Calculated properties

| formula | space group | system | theory | remark | result | measured |
|---|---|---|---|---|---|---|
| Co2NiRu5Ge2Si6 | No. 1 | - | r2SCAN | - | formation energy -0.5 eV per atom | - |
| BaPdGa6 | No. 123 | Cu incorporated on the Pd sublattice, 1-in-4 replacement | HISS | - | density of states within about 0.4 eV of the Fermi level 0.232 states/eV per atom | - |
| scheelite ScVO4 | - | - | HSE06 | - | theoretical widest gap near the Fermi level 3.977 eV; theoretical gap between filled and empty levels 3.977 eV | ScVO4 (I41/amd): optical gap 3.49 eV (77 K, lowest band of the luminescence excitation spectrum) |
| Co8LiZn3Ge4 | No. 139 | - | PBEsol | - | formation energy -0.2 eV per atom | - |
| TiSn2S6 | P-31m | sheet, 1 layer | HSE06+D3 | - | mean distance to the nearest neighbour 2.478 Å; height between the outermost atoms 2.859 Å; lattice constant a 6.218 Å | - |
| NiCO5 | No. 1 | - | r2SCAN+rVV10 | doubtful: the run may have ended in a false, metastable or unconverged electronic or spin state | hole mass (harmonic mean over directions) 2.758 m_e; largest spin moment on one atom 1.512 μB | - |
| Ba2MgBi2(1 0 0) surface | No. 36 | 9.9 Å thin film | r2SCAN | - | ionization potential 3.5 eV | - |
| Li2Cu2In8As3PS8 | No. 6 | - | PET-OMat-S (machine-learned potential) | - | shear modulus (Hill average) 22.54 GPa; Young's modulus (Hill average) 58.57 GPa; highest zone-centre vibration of the computed cell 373.6 cm⁻¹; energy of mixing from LiCuIn4As2S4 and LiCuIn4P2S4 in the Pmn21 structure 0.126 meV/atom; Poisson's ratio (Hill average) 0.299; longitudinal speed of sound in a polycrystal 4.209 km/s | - |
| La5P4As | - | (001)-oriented film, approx. thickness: 11 Å, orientation: {110} (parent cubic basis), substitution: Ce for outermost La | HSE06 | - | work function 3.6 eV | - |
| Ba8As4SeS | No. 216 | - | HSE06 | - | energy of mixing from Ba4As2S and Ba4As2Se in the Fd-3m structure 0.845 meV/atom | - |
| TiGaF5 | C2/c | La substituting for Ti, 1 in 4 | SCAN0 | doubtful | theoretical widest gap near the Fermi level 2.394 eV | - |
| La3PSe2 | No. 71 | neutral La vacancy defect (site 1 of 2), supercell of 30 atoms | r2SCAN+SOC | - | density of states within about 0.4 eV of the Fermi level 0.406 states/eV per atom | - |
| Pt2CuAl6 | No. 71 | neutral Al antisite on the Cu site, supercell of 36 atoms | HSE06 | doubtful | density of states within about 0.4 eV of the Fermi level 0.332 states/eV per atom | - |
| LaGa3Al(1 0 0) surface | No. 107 | 11.2 Å thin film | r2SCAN | - | density of states within about 0.2 eV of the Fermi level 0.314 states/eV per atom | - |
| NaCl-type SnAs | - | - | r2SCAN | - | density of states within about 0.4 eV of the Fermi level 0.321 states/eV per atom | - |
| RbNiInCl6 | P312 | - | PBEsol | - | volume 28 Å³ per atom | - |
| Co4AgSe8(0 0 1) surface | No. 216 | 10.0 Å thin film | r2SCAN+rVV10 | - | work function 5.5 eV | - |
| Sr3CoC3P2N | No. 6 | - | HSE06 | - | volume 21 Å³ per atom | - |
| ScNbO4 | No. 30 | Sb incorporated on the Nb sublattice, 1-in-8 replacement | HSE06 | - | theoretical widest gap near the Fermi level 4.826 eV; theoretical gap between filled and empty levels 4.826 eV | undoped ScNbO4 (monoclinic wolframite-type, P2/c): band gap 4.8 eV (powder, UV-vis diffuse reflectance) |
| Fe3N2(1 0 0) surface | No. 62 | 5.7 Å thin film | HISS | - | theoretical band gap 0.0 eV | - |
| Li2In2STe3 | No. 5 | Sb incorporated on the Te sublattice (site 1 of 2), 1-in-12 replacement | r2SCAN | - | net spin moment of the cell 1 μB; largest spin moment on one atom 0.403 μB | - |
| Ti2RhSi2(1 0 0) surface | No. 127 | 12.2 Å thin film | PBEsol | - | work function 4.2 eV | - |
| CrVO4-type PVO4 | Cmcm | neutral P-on-V antisite, 36-atom cell, from the pure elements | r2SCAN | not the ground state | formation energy 5.8 eV | - |
| MgCd7Te8 | I-42m | Al substituting for Cd (site 3 of 3), 1 in 14 | PBEsol | - | substitution energy 1.0 eV | - |
| Mg6LaCu2 | No. 123 | Cd incorporated on the Mg sublattice (site 2 of 3), 1-in-24 replacement | PET-OMat-S (machine-learned potential) | - | substitution energy -0.4 eV | - |
| Ir2BiO6(11-20) surface | No. 162 | 5.3 Å thin film | HISS | not the ground state; doubtful: it includes the strain energy of another functional's geometry | surface energy 1.1 J/m² | - |
| Sr2PdAg3Ga4 | No. 115 | - | r2SCAN+SOC | - | density of states within about 0.4 eV of the Fermi level 0.472 states/eV per atom | - |
| Fe3Ni4Ga(1 0 0) surface | No. 139 | 5.3 Å thin film | PBEsol | - | net magnetic moment 1.3 μB per atom | - |
| AuGeP2 | I-42d | (110) surface, 3.9 Å film | HSE06 | - | work function 5.2 eV | - |
| KIO3 | R3c | Ba substituting for K, 1 in 8 | HSE06 | - | theoretical widest gap near the Fermi level 3.028 eV; theoretical gap between filled and empty levels 0.000 eV | undoped KIO3 (P1): optical gap 4.02 eV (single crystal, 298 K, optical absorption edge) |
| L21 HfCu2Al | - | Au incorporated on the Cu sublattice, 1-in-16 replacement | SOGGA | - | density of states within about 0.4 eV of the Fermi level 0.293 states/eV per atom | - |
| MgZr | - | (001)-oriented film, approx. thickness: 10 Å, orientation: {100} (parent cubic basis), substitution: Cd for outermost Mg | LDA | - | density of states within about 0.2 eV of the Fermi level 1.250 states/eV per atom | - |